GGA-PBE run on W₂Mo₃N₅ (P6̄m2), +1.6% uniaxial strain along [0001] finished: volume = 10.4 Å³ per atom
GGA-PBE run on MnP-type FeP (Pnma) finished: largest spin moment on one atom = 0.603 μB [experimental value: ordered moment = 0.46 μB (for Fe, 4.2 K, Fe I site)]
GGA-PBE run on BaSrTi₂O₆ (Pm), +3% uniaxial strain along [100] (remark: doubtful) finished: hole mass (harmonic mean over directions) = 1.271 m_e
MACE-MPA-0 (machine-learned potential) run on Sc₂GaAlO₆ (Cm) finished: lowest optical phonon at the zone centre (negative if imaginary) = 109.4 cm⁻¹
GGA-PBE run on InBi (P4/nmm), -2.4% uniaxial strain along [001] finished: lowest optical phonon at the zone centre (negative if imaginary) = 41.68 cm⁻¹
PET-MAD-S 1.6 (machine-learned potential) run on ScGaAl₂N₄ (Cm), -4.5% uniaxial strain along [010], other dimensions held finished: energy relative to the unstrained cell = 25.58 meV/atom, uniaxial stress, positive in tension = -16.31 GPa
GGA-PBEsol run on InGaAl₂N₄ (Cm), -1% biaxial strain in the (001) plane finished: theoretical smallest direct gap = 1.700 eV
Tersoff (force field) run on orthorhombic tridymite (SiO₂) (C222₁), +2% uniaxial strain along [001] finished: volume = 15.9 Å³ per atom [experimental value: unstrained SiO2 (C2221): volume = 15.08 Å³/atom (diffraction)]